Computed values

crystal & space group & system & method & result & experiment \\
\hline
Zr2SSeTe2 & Pm & - & rVV10 & lowest optical phonon at the zone centre (negative if imaginary) 67.83 cm⁻¹ & - \\
YZn3 & Pm-3m & - & DFT-LDA & energy of formation -0.20 eV/atom & YZn3 (Pnma): formation enthalpy -158.2 kJ/mol, or -0.4099 eV/atom (powder, 298 K, zinc vapour pressure by dew point) \\
CoPt8 & I4/mmm & +0.75% biaxial strain in the (001) plane & r2SCAN+rVV10 & volume 14.8 Å³/atom & - \\
Zn2Cd3S3Se2 & R3m & - & GGA-PBEsol & volume 23.7 Å³/atom & - \\